At the MACE-MPA-0 (machine-learned potential) level, black orthorhombic CsPbI$_3$ (under biaxial strain of -0.5% in the (001) plane) shows a volume of 48 Å³ per atom. When unstrained CsPbI3 (Pnma) is measured, the volume is 44.51 Å³/atom (295 K, diffraction).

According to DFT (LDA), TaNi$_3$Al$_2$ (P4/mmm) has a volume of 12 Å³ per atom.

At the vdW-DF-cx level, Sr$_3$CaAu (Pm$\bar{3}$m) shows a volume of 43 Å³ per atom.

At the SevenNet-l3i5 (machine-learned potential) level, K$_2$GeF$_2$Cl$_4$ (I4/mmm) shows a volume of 25 Å³ per atom.